Computed values

In experiments on WO3 (P4/ncc), the volume is 13.74 Å³/atom (diffraction). According to r2SCAN+rVV10, α-tungstic oxide [P4/ncc, tetragonal] has a volume of 13.3 Å³ per atom. According to rigid-ion Morse (force field), monoclinic GeSi2O6 [C2, monoclinic] (under biaxial strain of +1.5% in the (010) plane) has a volume of 14.2 Å³ per atom. According to MACE-MPA-0 (machine-learned potential), monoclinic Mo3HfN4 [P2/m, monoclinic] (under biaxial strain of -3% in the (001) plane) has a volume of 10.2 Å³ per atom. According to MACE-MPA-0 (machine-learned potential), monoclinic Ni2Pt2SiGe3 [Pm, monoclinic] has a volume of 15.0 Å³ per atom. When unstrained ZnAl2O4 (Fd-3m) is measured, the volume is 9.46 Å³/atom (diffraction). At the SevenNet-0 (machine-learned potential) level, zinc aluminate spinel (under biaxial strain of -2.4% in the (001) plane) shows a volume of 9.6 Å³ per atom. At the MACE-MPA-0 (machine-learned potential) level, monoclinic SbGa3N2AsP [Cm, monoclinic] shows a volume of 18.0 Å³ per atom. At the r2SCAN meta-GGA level, TiMoN2 [P-6m2] (at 4 GPa) shows a volume of 9.6 Å³ per atom. When Mo3Si (Pm-3n) is measured, the volume is 14.58 Å³/atom (diffraction). At the DFT (PBEsol) level, A15 trimolybdenum silicide shows a volume of 14.4 Å³ per atom.